Simulation summary

## ZrBaN2 in #129, under uniaxial strain of -1.5% in the [001] direction
r²SCAN results
volume: 18.1 A^3/atom

## AlB2N2P in #44
PBEsol results
volume: 9.0 A^3/atom

## Sn3S in #25, +3% (001) biaxial strain
r²SCAN results
volume: 28.1 A^3/atom

## ordered AlP0.4As0.2Sb0.4 in #44, P = 1.5 GPa
HSE06 results
volume: 23.7 A^3/atom

## ordered MnSe0.2Te0.8 in #119, spin-polarized, FM
r²SCAN results
volume: 31.0 A^3/atom

## HfGeO4 in #88, +1.2% (110) biaxial strain
r²SCAN results
volume: 10.4 A^3/atom
observed: unstrained HfGeO4 (I41/a): volume 10.34 Å³/atom (diffraction)

## Ba2CdN2 in I4/mmm, +1% uniaxial strain along [110]
r²SCAN results
volume: 24.3 A^3/atom

## In8CuAuNi2 in #89
optPBE-vdW results
volume: 20.8 A^3/atom